First-principles data

We ran r2SCAN+rVV10 on inverse perovskite Ba3PbO (space group Pm-3m) and found that its Ba 5d PDOS at E_F (states/eV/Ba atom) is 0.030, its Pb 6s PDOS at E_F (states/eV/Pb atom) is 0.00, its Pb 6p PDOS at E_F (states/eV/Pb atom) is 0.018 and its O 2p PDOS at E_F (states/eV/O atom) is 0.00.
We ran r2SCAN on trigonal K2O8P2Pa (space group No. 147) and found that its calculated smallest direct band-gap energy E_g,dir is 1.59 eV and its calculated E_g^SOC is 1.33 eV.
When orthorhombic strontium terbium oxide (SrTb2O4) (space group No. 62) is calculated with r2SCAN, the elastic constant C44 is 72.3 GPa, the elastic constant C55 is 59.7 GPa and the elastic constant C66 is 59.1 GPa.
Experiment gives F6Fe2Rb (Pnma) a volume of 14.78 Å³/atom (296 K, diffraction). We ran r2SCAN+U on modified pyrochlore F6Fe2Rb and found that its volume per atom is 14.7 Å3/atom.
We ran r2SCAN+rVV10 on monoclinic rubidium silver plutonium sulfide (Rb2Ag2PuS4) (space group No. 12) and found that its formation energy per atom is -1.23 eV per atom.
We ran r2SCAN+rVV10 on monoclinic C17H18O4S (space group No. 4) and found that its average Bader volume per C atom is 10.2 Å3, its average Bader volume per H atom is 6.2 Å3, its average Bader volume per O atom is 16.9 Å3 and its average Bader volume per S atom is 5.4 Å3.
When triclinic FSe (space group No. 1) is calculated with r2SCAN+rVV10 shifted to the HSE06 gap, the refractive index at 589 nm for light polarized at 37° to b is 2.19, the n(589 nm) at 46° from c is 2.53 and the refractive index for 589 nm light polarised at an angle of 15° to the a-axis is 3.40.
We ran r2SCAN on tetragonal intermetallic CaTaIr2Al (space group No. 119) and found that its density of states at the Fermi energy including spin-orbit interaction is 0.56 per eV per atom and its E_coh with spin-orbit coupling is 5.93 eV per atom.
When tetragonal intermetallic YCoSn3 (space group No. 107) is calculated with r2SCAN, the B_0 is 76 GPa.
We ran r2SCAN on hexagonal intermetallic ZrZnGa (space group No. 187) and found that its bare plasma frequency ω_pl is 3.96 eV, its root-mean-square Fermi velocity is 5.26 ×10⁵ m/s, its figure of merit ρ_0λ is 17.5 ×10⁻¹⁶ Ω m², its minimum plasma frequency is 3.06 eV, its largest principal plasma frequency is 5.32 eV and its electrical resistivity times electron mean free path (ρ·λ) for transport along the best axis is 10.6 ×10⁻¹⁶ Ω m².
We ran r2SCAN on thortveitite-type indium pyrosilicate and found that its r2SCAN band gap before spin-orbit correction is 3.63 eV.
We ran r2SCAN on La2AgGa7 (space group P-4m2) and found that its B_0 is 78 GPa.
When monoclinic ordered Y2BiSb0.5As0.5 (space group No. 10) is calculated with r2SCAN+rVV10, the (ρλ)_max (worst transport axis) is 88.1 ×10⁻¹⁶ Ω m².
We ran r2SCAN on orthorhombic hafnium cobalt germanide (Hf2CoGe) (space group No. 38) and found that its Hf 5d PDOS at E_F (states/eV/Hf atom) is 0.60, its Co 3d PDOS at E_F (states/eV/Co atom) is 0.51, its Ge 4s PDOS at E_F (states/eV/Ge atom) is 0.006 and its Ge 4p PDOS at E_F (states/eV/Ge atom) is 0.13.
When tetragonal intermetallic MnAuAl (space group No. 123) is calculated with r2SCAN, the volume per atom is 15.4 Å3/atom.
When MnNi2AuN (space group P4/mmm) is calculated with r2SCAN, the volume per atom is 11.6 Å3/atom.